Simulation summary

Q: What does PBE give for Co2PbCO [Fmmm]?
A: The calculated density is 7.550 g/cm^3, the mean nearest-neighbour (NN) spacing is 2.027 Å, the lattice constant a is 8.248 Å, the lattice parameter b is 8.641 Å, the unit-cell edge length c is 8.716 Å and the mean distance between the lead site and the 16 closest atoms is 3.121 Å.

Task: estimate the PBEsol result for HfSi2N4 [R3m].
Answer: total (electronic + ionic) dielectric constant 24.0

Task: estimate the PBE+D3(BJ) result for Ba2OBr2 [Cmmm].
Answer: calculated lowest direct band-gap energy E_dir 3.209 eV

Q: What does PBEsol give for GaTiLa2O6 [P4/mmm] (under an applied pressure of 5 GPa)?
A: The lattice constant a is 3.856 Å, the unit-cell edge length c is 7.728 Å, the calculated density is 7.101 g/cm^3, the mean nearest-neighbour (NN) spacing is 2.079 Å, the distance from titanium to the closest atom in its first coordination shell is 1.928 Å and the largest Ti–ligand distance in the first coordination shell is 1.952 Å.

Q: What does HSE06 give for SnCdO3 [R32] (biaxially strained by +3% in the (0001) plane)?
A: The calculated lowest direct band-gap energy E_dir is 2.035 eV.
Experiment gives unstrained SnCdO3 (Pnma) a band gap of 3.0 eV (powder).

Task: estimate the PBE result for InSbO2S2 [Cmmm].
Answer: mean atomic volume 18.1 Å³/atom

Q: What does PBEsol give for CO2 [Ima2] (biaxially strained by -1% in the (010) plane)?
A: The lattice constant a is 8.514 Å, the lattice parameter b is 6.478 Å, the unit-cell edge length c is 3.996 Å, the calculated density is 2.652 g/cm^3, the mean nearest-neighbour (NN) spacing is 1.382 Å and the distance from carbon to the closest atom in its first coordination shell is 1.373 Å.
Measurements on unstrained CO2 (solid, Pa-3) find a density of 1.53 g/cm³.

Task: estimate the PET-OMat-S (machine-learned potential) result for hcp Y [P63/mmc].
Answer: frequency of the lowest Γ-point optical mode (negative values denote imaginary frequencies) 77.23 cm-1

Q: What does PBE give for VTa2MoO8 [Cm] (biaxially strained by +0.5% in the (001) plane)?
A: The mean atomic volume is 13.3 Å³/atom.

Task: estimate the PBEsol result for a free-standing 2D crystal of VHfS2Se2.
Answer: E_f -1.06 eV atom⁻¹

Q: What does r2SCAN give for NbRuBa2O6 [P4/mmm] (biaxially strained by +2% in the (001) plane)?
A: The magnetic moment per atom is 0.13 μB/atom.

Q: What does PBE give for TaVN2 [Imm2] (remark: doubtful)?
A: The electronic DOS in a window of about ±0.2 eV centered on the Fermi energy is 0.090 states/eV per atom.